{"compound": "ordered Cd1.5Zn1.5As2", "space_group": "No. 111", "method": "PET-OMat-S (machine-learned potential)", "lowest q = 0 optical phonon frequency ν_opt (minus sign if imaginary) [cm-1]": -29.77}
{"compound": "ordered InSe0.875S0.125", "space_group": "No. 8", "method": "MACE-MPA-0+D3(BJ) (machine-learned potential)", "lowest q = 0 optical phonon frequency ν_opt (minus sign if imaginary) [cm-1]": 17.37}
{"compound": "TiS2", "system": "sheet, in the unit cell of TiSe2", "method": "DFT-PBEsol", "lowest q = 0 optical phonon frequency ν_opt (minus sign if imaginary) [cm-1]": 102.8}
{"compound": "Al2B3N3P2", "space_group": "No. 8", "method": "SevenNet-0 (machine-learned potential)", "lowest q = 0 optical phonon frequency ν_opt (minus sign if imaginary) [cm-1]": -242.1}
{"compound": "VFeB", "space_group": "No. 189", "method": "MACE-MPA-0 (machine-learned potential)", "lowest q = 0 optical phonon frequency ν_opt (minus sign if imaginary) [cm-1]": 136.5}
{"compound": "VS2", "system": "sheet", "method": "DFT (LDA)", "lowest q = 0 optical phonon frequency ν_opt (minus sign if imaginary) [cm-1]": 251.4}
{"compound": "TaTe2", "system": "sheet", "method": "DFT-r2SCAN", "lowest q = 0 optical phonon frequency ν_opt (minus sign if imaginary) [cm-1]": 109.8}
{"compound": "PtNiSn2", "space_group": "P-3m1", "method": "PET-OMat-S (machine-learned potential)", "lowest q = 0 optical phonon frequency ν_opt (minus sign if imaginary) [cm-1]": 113.7}
{"compound": "AlBNAs", "space_group": "P-6m2", "method": "PBE+D3", "lowest q = 0 optical phonon frequency ν_opt (minus sign if imaginary) [cm-1]": -117.8}
{"compound": "wurtzite ZnO", "system": "+1.2% strain applied along the [0001] axis", "method": "Tersoff (force field)", "lowest q = 0 optical phonon frequency ν_opt (minus sign if imaginary) [cm-1]": 75.66}
{"compound": "Si2GeN4", "space_group": "No. 1", "system": "+0.5% strain applied along the [010] axis", "method": "DFT-PBEsol", "lowest q = 0 optical phonon frequency ν_opt (minus sign if imaginary) [cm-1]": 143.6, "one-third of the trace of the high-frequency dielectric tensor": 4.603, "directionally averaged long-wavelength refractive index": 2.146}
{"compound": "Ge2Bi2Te5", "space_group": "Cm", "method": "PET-OMAD-S (machine-learned potential)", "lowest q = 0 optical phonon frequency ν_opt (minus sign if imaginary) [cm-1]": -67.66}
{"compound": "BN", "system": "sheet, biaxial in-plane strain ε = +1.6%", "method": "GFN1-xTB (tight binding)", "lowest q = 0 optical phonon frequency ν_opt (minus sign if imaginary) [cm-1]": 707.7}
{"compound": "WS2", "system": "sheet", "method": "DFT-PBE", "lowest q = 0 optical phonon frequency ν_opt (minus sign if imaginary) [cm-1]": 285.3}
{"compound": "Na2SrPbS4", "space_group": "No. 121", "method": "PET-MAD-S 1.6 (machine-learned potential)", "lowest q = 0 optical phonon frequency ν_opt (minus sign if imaginary) [cm-1]": 58.47}
{"compound": "fluorite-type SrCl2", "space_group": "No. 225", "method": "DFT-PBEsol", "lowest q = 0 optical phonon frequency ν_opt (minus sign if imaginary) [cm-1]": 141.2, "one-third of the trace of the high-frequency dielectric tensor": 3.018, "directionally averaged long-wavelength refractive index": 1.737, "birefringence (ne − no)": 0.000, "expt.": "electronic permittivity 2.86 (Lorentz-oscillator analysis of infrared reflectivity), refractive index 1.65 (at 589 nm)"}
{"compound": "GeTiO3", "space_group": "P4mm", "method": "DFT-PBE", "lowest q = 0 optical phonon frequency ν_opt (minus sign if imaginary) [cm-1]": -94.27, "one-third of the trace of the high-frequency dielectric tensor": 5.803, "directionally averaged long-wavelength refractive index": 2.409, "birefringence (ne − no)": -0.027}
{"compound": "Tl3SbS3", "space_group": "R3m", "system": "+2.25% uniaxial strain along [11-20]", "method": "DFT-r2SCAN", "lowest q = 0 optical phonon frequency ν_opt (minus sign if imaginary) [cm-1]": 28.61, "one-third of the trace of the high-frequency dielectric tensor": 8.158, "directionally averaged long-wavelength refractive index": 2.856}
{"compound": "In2GaPAs2", "space_group": "Cm", "system": "-1% biaxial strain in the (001) plane", "method": "DFT-PBEsol", "lowest q = 0 optical phonon frequency ν_opt (minus sign if imaginary) [cm-1]": 54.63}
{"compound": "Ba2GaSbS6", "space_group": "Fm-3m", "method": "PET-OMat-S (machine-learned potential)", "lowest q = 0 optical phonon frequency ν_opt (minus sign if imaginary) [cm-1]": -100.6}
{"compound": "MnFe2Ni2", "space_group": "No. 123", "method": "MEAM (force field)", "lowest q = 0 optical phonon frequency ν_opt (minus sign if imaginary) [cm-1]": 48.75}
{"compound": "In2Ga2P3Sb", "space_group": "Pm", "method": "PET-MAD-S 1.6 (machine-learned potential)", "lowest q = 0 optical phonon frequency ν_opt (minus sign if imaginary) [cm-1]": 39.08}
{"compound": "Fe3Co4Pt", "space_group": "No. 139", "method": "EAM (force field)", "remark": "doubtful: it relaxed to a cell whose proportions differ from the given one's by over 8%", "lowest q = 0 optical phonon frequency ν_opt (minus sign if imaginary) [cm-1]": 123.3}
{"compound": "Ba2GaTaO6", "space_group": "No. 123", "system": "(100) plane strained biaxially by +1.2%", "method": "DFT-r2SCAN", "lowest q = 0 optical phonon frequency ν_opt (minus sign if imaginary) [cm-1]": -41.23}